Crystal, Symmetry, Theory, Result, lab value
La2Ru2In3, P-1, r2SCAN meta-GGA, La 5d PDOS at EF (states/eV/La atom) 0.26; La 4f PDOS at EF (states/eV/La atom) 0.047; Ru 4d PDOS at EF (states/eV/Ru atom) 0.42; In 5s PDOS at EF (states/eV/In atom) 0.030; In 5p PDOS at EF (states/eV/In atom) 0.19, -
monoclinic Sr₃In₂Sn₄, "C2/m, no. 12", r2SCAN meta-GGA, 11 component of the elastic stiffness tensor in Voigt notation 49.7 GPa; 12 component of the elastic stiffness tensor in Voigt notation 38.3 GPa; 13 component of the elastic stiffness tensor in Voigt notation 20.7 GPa; 22 component of the elastic stiffness tensor in Voigt notation 81.0 GPa; 23 component of the elastic stiffness tensor in Voigt notation 16.8 GPa; 33 component of the elastic stiffness tensor in Voigt notation 70.6 GPa, -
claudetite (As₂O₃), -, HSE06 hybrid DFT, computed minimum direct energy gap 5.23 eV; computed band gap including spin-orbit coupling 5.01 eV, band gap = 4.0 eV (monoclinic)
hexagonal ScCoAl, "P-62m, no. 189", r2SCAN meta-GGA, "ε″ (interband, 0.5 eV) 82; ε″ (interband, 0.75 eV) 73; ε″ (interband, 1 eV) 38; ε″ (interband, 1.25 eV) 30; ε″ (interband, 1.5 eV) 27; ε″ (interband, 2 eV) 24", -
orthorhombic SrCaSn, "Pnma, no. 62", r2SCAN meta-GGA, electron DOS effective mass 0.39 m_e; conduction band effective density of states Nc at 300 K 6e+18 per cm³; CB1–CB2 separation 0.61 eV; effective mass of holes 0.57 m_e; hole DOS mass mdh 1.1 m_e; effective DOS Nv (T = 300 K) 2.8e+19 per cm³, -
orthorhombic TaNbO₅, "Pnma, no. 62", r2SCAN meta-GGA, Bader volume averaged over Ta sites 12.5 Å3; Bader volume averaged over Nb sites 9.0 Å3; Bader volume averaged over O sites 18.1 Å3, -
monoclinic Ca₈Cu₂Ga, "Cm, no. 8", r2SCAN meta-GGA, Ga quadrupolar coupling magnitude 11.7 MHz; highest ν_NQR(Ga) 5.86 MHz, -
triclinic RhPt₄Cu₅, "P-1, no. 2", r2SCAN meta-GGA, heat of formation -0.1 eV per atom, -
trigonal AcBiSnO₆, "P-31c, no. 163", r2SCAN meta-GGA, slope of Eg versus pressure 33.2 meV/GPa; computed change in band gap per unit volumetric strain -3.89 eV; computed aV (lowest direct gap) -3.44 eV; modulus of hydrostatic compression 117 GPa, -
GaAlGe, F-43m, r2SCAN meta-GGA, Ga 4s PDOS at EF (states/eV/Ga atom) 0.042; Ga 4p PDOS at EF (states/eV/Ga atom) 0.20; Al 3p PDOS at EF (states/eV/Al atom) 0.062; Ge 4s PDOS at EF (states/eV/Ge atom) 0.040; Ge 4p PDOS at EF (states/eV/Ge atom) 0.13, -
hexagonal Mg₅Au₃Zn, "P6₃/mcm, no. 193", r2SCAN meta-GGA, D(EF) 0.30 per eV per atom, -
rhombohedral Na₂SrGeS₄, "R3c, no. 161", r2SCAN meta-GGA, modulus of rigidity 18.2 GPa; Young's modulus (Y) 46.0 GPa; Poisson ratio 0.26; calculated density 2.96 g/cm3; modulus of hydrostatic compression 32.1 GPa; universal anisotropy factor AU 0.18, "density = 2.998 g/cm³ (trigonal, calculated from lattice parameters)"
orthorhombic CaMg₂Ti₂O₇, "Imm2, no. 44", r2SCAN shifted to the HSE06 gap, lowest photon energy with direct absorption coefficient α_dir ≥ 1 μm⁻¹ 4.89 eV; computed absorption edge offset above Eg 0.94 eV; lowest photon energy with direct absorption coefficient α_dir ≥ 10 μm⁻¹ 4.99 eV; direct optical absorption coefficient α at λ = 589 nm 0.00 per μm; ideal solar cell efficiency for a 0.5 μm thick absorber with direct absorption only 0.0 %, -
orthorhombic Bi₃SbO₇, "C222₁, no. 20", r2SCAN meta-GGA, computed bandgap 2.4 eV, "Bi3SbO7 (P-1): band gap = 2.71 eV (powder, UV-vis diffuse reflectance)"
monoclinic MnIn₂Br₆Cl₂, "C2/m, no. 12", r2SCAN+U+rVV10, avg. spin mag. moment per Mn (own + induced) 5 Bohr magnetons, -
tetragonal CaSc₂Zn₃, "P4/mmm, no. 123", r2SCAN meta-GGA, Sc quadrupolar coupling magnitude 6.07 MHz; highest ν_NQR(Sc) 1.30 MHz, -
monoclinic Ba₃Rh₄In₂, "C2/m, no. 12", r2SCAN meta-GGA, EFG tensor eigenvalue Vzz for In 21.1 ×10²¹ V/m²; In-site field-gradient asymmetry parameter 0.26; In quadrupolar coupling magnitude 393 MHz; highest ν_NQR(In) 65.1 MHz, -
trigonal LiYMgCl₆, "P-31c, no. 163", r2SCAN meta-GGA, cell volume per atom 24 A^3/atom, -
tetragonal NbRh₂Ir, "P4/mmm, no. 123", r2SCAN meta-GGA, "ε″ (interband, 3 eV) 39; ε″ (interband, 5 eV) 9.4", -
tetragonal Ta₅Cr₄Fe, "P4/mmm, no. 123", r2SCAN meta-GGA, distance between the nearest tantalum and iron atoms 2.66 Å; distance between the nearest tantalum and chromium atoms 2.67 Å, -
CsLa3F10, Fm-3m, r2SCAN shifted to the HSE06 gap, lowest photon energy with direct absorption coefficient α_dir ≥ 10 μm⁻¹ 9.30 eV; direct optical absorption coefficient α at λ = 589 nm 0.00 per μm; ideal solar cell efficiency for a 0.5 μm thick absorber with direct absorption only 0.0 %, -
orthorhombic Ta₂Mn, "Cmcm, no. 63", r2SCAN meta-GGA, D(EF) 0.42 per eV per atom, -
triclinic C₆H₁₆FeN₂O₆P₂, "P-1, no. 2", r2SCAN+rVV10, ΔE(VB1–VB2) 0.16 eV, -
Ca2CuRhO6, P21/c, r2SCAN meta-GGA, EFG tensor eigenvalue Vzz for Ca -2.13 ×10²¹ V/m²; Ca-site field-gradient asymmetry parameter 0.27; Ca quadrupolar coupling magnitude 2.10 MHz; highest ν_NQR(Ca) 0.446 MHz; EFG tensor eigenvalue Vzz for Cu 0.83 ×10²¹ V/m²; Cu-site field-gradient asymmetry parameter 0.39, -